Calculated properties

## MnCuO2 (P-1), at 5 GPa
DFT (PBEsol) results
remark: doubtful: the gap is so narrow that the bands may be inverted
orientationally averaged effective hole mass (harmonic average): 1.395 m₀

## Al (Im-3m)
LAK results
remark: doubtful
mean carrier speed at the Fermi energy: 16.47 10⁵ m/s

## TiPbBa2O6 (Pmm2), -1.2% uniaxial strain along [100]
r2SCAN meta-GGA results
a: 4.104 angstrom
cell length b: 8.246 angstrom
lattice constant c: 4.256 angstrom
density ρ: 7.214 g/cm^3
mean nearest-neighbour distance: 2.147 angstrom
shortest Pb–neighbor distance in the first coordination shell: 2.052 angstrom

## PbLiI3 (Pm-3m)
r2SCAN meta-GGA results
remark: doubtful: it includes the strain energy of another functional's geometry
E_form: -0.82 eV per atom

## LuLaO3 (P3m1)
DFT (PBE) results
remark: doubtful
average electron effective mass: 1.22 m₀

## rock-salt YAs (Fm-3m)
DFT (PBEsol) results
remark: without LO-TO splitting
highest Γ-point phonon frequency: 190 cm-1

## Li2PbO2 (C2/c)
DFT (PBE) results
V/N: 15.1 Å^3/atom

## brookite TiO2
DFT (PBEsol) results
a: 5.125 angstrom
cell length b: 9.175 angstrom
lattice constant c: 5.444 angstrom
density ρ: 4.144 g/cm^3
mean nearest-neighbour distance: 1.879 angstrom
minimum nearest-neighbour distance for Ti: 1.861 angstrom
expt.: a = 9.19 Å (oP24, on the paper's own axes), density 4.11 g/cm³ (brookite)

## Ga3AlN4 (P3m1), -0.5% biaxial strain in the (10-10) plane
GW (G0W0 from PBE) results
calculated VBM–CBM gap: 3.66 eV
expt.: Al0.25Ga0.75N (alloy, amorphous): optical gap 4.1 eV (film, from transmission cutoff near 300 nm, UV-visible transmission)

## Nb2TaP3 (Immm)
DFT-LDA results
mean density of states in a window of roughly ±0.2 eV centred on EF: 0.676 states/eV per atom

## Mg6S3Te2Se (P31m)
vdW-DF-C09 results
calculated VBM–CBM gap: 1.98 eV

## beta-Si3N4 (P63/m), -0.5% uniaxial strain along [0001]
GFN1-xTB (tight binding) results
average electron effective mass: 1.24 m₀
expt.: Si3N4 (amorphous): electron mass 0.5 m_e (film, approximate value)

## AlNb6Sb (Pm-3)
rSCAN results
mean density of states in a window of roughly ±0.2 eV centred on EF: 1.333 states/eV per atom

## CsSb4F13 (I-4)
PBE+D3(BJ) results
average electron effective mass: 1.79 m₀

## W2TeO9 (P4/mmm)
r2SCAN meta-GGA results
V/N: 13.6 Å^3/atom

## NiPdFe (Imm2)
WC results
calculated VBM–CBM gap: 0.00 eV

## Hf2SrSnO6 (P4/mmm)
AM05 results
V/N: 13.8 Å^3/atom

## SnSiO4 (P21), -1.5% biaxial strain in the (010) plane
rigid-ion Morse (force field) results
remark: doubtful: it relaxed to a cell whose proportions differ from the given one's by over 8%
V/N: 14.1 Å^3/atom

## Ni7PtCo2Fe2 (Pmm2), +1.5% biaxial strain in the (001) plane
DFT (PBE) results
V/N: 11.6 Å^3/atom

## Sb2Te3 (R-3m)
PBE+D3 results
V/N: 33.1 Å^3/atom
expt.: volume 31.24 Å³/atom (diffraction)

## La2ScLuO6 (P3m1)
SevenNet-l3i5 (machine-learned potential) results
V/N: 14.5 Å^3/atom

## VO2 (Fm-3m), at 6 GPa
PET-OMat-S (machine-learned potential) results
V/N: 9.0 Å^3/atom
expt.: VO2 (P21/c) at ambient pressure: volume 9.79 Å³/atom (diffraction)

## HfLi8O6 (R-3), +2.4% biaxial strain in the (11-20) plane
PET-OMAD-S+D3(BJ) (machine-learned potential) results
elastic strain energy: 6.154 meV atom⁻¹
average in-plane stress (σxx + σyy)/2 (tensile > 0): 4.748 GPa

## Ga3InSb2P6 (P-4m2)
DFT (PBE) results
remark: doubtful: it includes the strain energy of another functional's geometry
E_form: -0.01 eV per atom